{"formula": "ordered Al0.625In0.375P0.375As0.25Sb0.375", "sg": "Pm", "xc": "PET-OMAD-S (machine-learned potential)", "V/N [A^3/atom]": 25.9}
{"formula": "4H-carborundum", "case": "substitutional P on the C site (site 2 of 2), -1% biaxial strain in the (0001) plane, 1/16 doping", "xc": "DFT (LDA)", "remark": "doubtful: it includes the strain energy of another functional's geometry", "energy of substitution [eV]": 2.97}
{"formula": "M'-type yttrium orthotantalate", "experiment": "formation enthalpy = -2067 kJ/mol (M' monoclinic, powder, 298 K, oxide melt solution calorimetry with literature oxide enthalpies)", "xc": "DFT-PBE", "remark": "doubtful: it includes the strain energy of another functional's geometry", "E_f [eV per atom]": -3.27}
{"formula": "Ge2BiSb3Te4Se4", "sg": "Cm", "xc": "DFT-PBEsol", "density [g/cc]": 6.306, "avg. NN distance rNN [Å]": 2.721, "length of lattice vector a [Å]": 12.98, "b-axis length [Å]": 5.826, "cell length c [Å]": 11.89, "conventional unit cell angle β [degrees]": 115.1}
{"formula": "Sn2PtS6", "sg": "P-3m1", "case": "N substituting for S (site 1 of 3), 1 in 24", "xc": "DFT-PBE", "remark": "doubtful", "total spin magnetic moment of the cell [Bohr magnetons]": 1.001}
{"formula": "AlIn2P2Sb", "sg": "Imm2", "case": "(010)-oriented surface, 8.5 Å slab", "xc": "DFT-PBE", "CBM depth below vacuum [eV]": 4.02}
{"formula": "Pd", "sg": "Fm-3m", "case": "(001) surface, 3.9 Å film", "xc": "PW91", "electronic density of states near the Fermi level (within about 0.2 eV) [states/eV per atom]": 2.060}
{"formula": "ordered Cd0.5Hg0.5Se", "sg": "P3m1", "case": "substitutional Zn on the Cd site (site 2 of 2), site fraction 1/8", "xc": "DFT-HSE06", "computed maximum bandgap in the neighbourhood of the Fermi energy [eV]": 0.604, "computed energy gap between occupied and unoccupied states [eV]": 0.604}
{"formula": "Ti5CN4", "sg": "I4/m", "case": "W substituting for Ti (next to 2 C and 4 N), 1 in 15", "xc": "MACE-MPA-0 (machine-learned potential)", "energy of substitution [eV]": 2.40}
{"formula": "ordered W0.5Mo0.5N", "sg": "Pmm2", "case": "neutral vacancy on the Mo sublattice, supercell size: 32 atoms, reference: pure elements", "xc": "PET-MAD-S 1.6 (machine-learned potential)", "formation enthalpy [eV]": -1.69}
{"formula": "orthorhombic nickel monogermanide", "sg": "Pnma", "case": "(001)-oriented surface, 11.5 Å slab", "xc": "DFT-PBEsol", "E_surf [J m⁻²]": 1.69}
{"formula": "HfGe2SiO8", "sg": "Cmmm", "case": "N substituting for O (next to 2 Ge and 1 Hf), 12.5% N", "xc": "DFT-PBE", "total spin magnetic moment of the cell [Bohr magnetons]": 1, "maximum site-projected spin moment [Bohr magnetons]": 0.271}